First-principles data

1. ZnSc2S4 (Fd-3m): r²SCANh calculated minimum direct band gap 1.56 eV, ρ$_{calc}$ 3.26 g cm⁻³, energy relative to the most stable decomposition products 0 meV per atom; vs experiment: optical gap = 2.1 eV (at 300 K, by optical measurement)